Computed values

We ran PBEsol on a neutral N vacancy in Ca2ZnN2 (I4/mmm) (25-atom cell) and found that its mean outward shift of the defect site's first shell of neighbours is -0.021 Å and its largest shift of a host atom is 0.164 Å.
We ran PBEsol on Ga2SeS (100) (Pmn2_1) (7.5 Å film) and found that its ionization potential is 5.73 eV.
We ran LDA on Mn2CdSi (manganese cadmium silicide) (P4/mmm) and found that its density of states within about 0.2 eV of the Fermi level is 0.648 states/eV per atom, its mean Fermi velocity is 3.484 10⁵ m/s, its spin polarisation near the Fermi level is -41.12 % and its largest spin moment on one atom is 2.099 μB.
We ran PBEsol on GeSn2Si3N8 (Pm) and found that its transverse speed of sound in a polycrystal is 3.658 km/s and its elastic Debye temperature is 524.9 K.
We ran LDA on a film, in (001) orientation, of manganese(II) selenide (about 10 Å thick, with Fe for the outermost Mn) and found that its theoretical band gap is 0.00 eV.
We ran PBEsol on the (11-20) surface of GaAlN2 (gallium aluminum nitride) (P3m1) (9.5 Å film) and found that its ionization potential is 5.89 eV.
We ran PBEsol on N substituting for O (next to 1 Ge and 2 Si) in GeSiO4 (Pmn21) (12.5% N) and found that its net spin moment of the cell is 1 μB and its largest spin moment on one atom is 0.563 μB.
We ran PBE on LiAg3Br4 (lithium silver bromide) (C2/m) and found that its bulk modulus is 34 GPa.
As measured, LaPt2Si2 (P4/nmm) has a = 4.291, c = 9.836 Å (polycrystal, 295 K, powder X-ray diffraction). We ran PBE on LaPt2Si2 (P4/nmm) and found that its lattice constant a is 4.321 Å and its lattice constant c is 9.891 Å.
Experiment gives C (graphene, P6/mmm) a band gap of 0.26 eV (film, epitaxial monolayer on SiC, substrate-induced gap). We ran HSE03 on a freestanding sheet of rhombohedral graphite (carbon) (2 layers) and found that its theoretical band gap is 0.00 eV.
We ran PBEsol on intermetallic RhCu2 (I4/mmm) and found that its theoretical band gap is 0.00 eV.
We ran LDA on intermetallic Ti2AgIn (110) (P4mm) (7.0 Å film) and found that its mean distance to the nearest neighbour is 2.727 Å, its distance between the film's outermost nuclei is 5.223 Å and its shortest distance between two atoms is 2.602 Å.